Calculated properties

Task: estimate the PBE result for wurtzite CdSe.
Answer: harmonic mean of the directional hole effective masses 0.171 m0
As measured, it has a hole mass of 0.6 m_e.

Q: What does PBE give for CuAu-ordered InGaP2 (space group P-4m2) (+2% biaxial strain in the (001) plane)?
A: The harmonic mean of the directional hole effective masses is 0.172 m0.

Task: estimate the PBEsol result for zinc-blende CdTe (space group F-43m) (+0.5% biaxial strain in the (001) plane).
Answer: harmonic mean of the directional hole effective masses 0.129 m0, Hill-averaged shear modulus GH 14.12 GPa, Hill-averaged Young's modulus 38.02 GPa, E_strained − E_unstrained 0.198 meV/atom and average in-plane normal stress (+ tensile, − compressive) 0.196 GPa
Experimentally, unstrained CdTe (F-43m) has a hole mass of 0.72 m_e, a shear modulus of 14.2 GPa and a Young's modulus of 38 GPa (polycrystal, 298 K).

Q: What does WC give for 3C-SiC (uniaxial strain ε = +0.8% along [110])?
A: The harmonic mean of the directional hole effective masses is 0.491 m0.
As measured, unstrained SiC (3C, F-43m) has a hole mass of 0.45 m_e.

Q: What does LDA give for Al2InP2Sb (space group I-4m2, tetragonal)?
A: The harmonic mean of the directional hole effective masses is 0.211 m0.

Q: What does LDA give for CaCP2 (space group R-3m)?
A: The harmonic mean of the directional hole effective masses is 0.153 m0, the C11 is 38.01 GPa, the C12 is 31.75 GPa, the C13 is 33.87 GPa and the C33 is 76.93 GPa.

Q: What does PBEsol give for Mg2CaAs2 (space group P-3m1, trigonal)?
A: The harmonic mean of the directional hole effective masses is 0.230 m0, the Hill-averaged shear modulus GH is 38.02 GPa, the Hill-averaged Young's modulus is 92.18 GPa, the C11 is 107.6 GPa and the C12 is 35.72 GPa.

Task: estimate the PBEsol result for tetragonal TiPbO3 (space group P4mm, tetragonal).
Answer: harmonic mean of the directional hole effective masses 0.478 m0, Hill-averaged shear modulus GH 41.92 GPa, Hill-averaged Young's modulus 105.5 GPa, C11 240.8 GPa and C12 103.3 GPa
Experiment gives TiPbO3 (P4mm) a Young's modulus of 81 GPa (298 K), a C11 of 235 GPa (perovskite, 300 K, Brillouin scattering) and a C12 of 101 GPa (single crystal, Brillouin scattering).